Ag8Al [I4/mmm] by r²SCAN+SOC -> V/N 17.0 Å3/atom
C5H10N10O2 [P-1] by HSE06+D3 -> V/N 10.4 Å3/atom [measured: volume = 10.41 Å³/atom (100 K, diffraction)]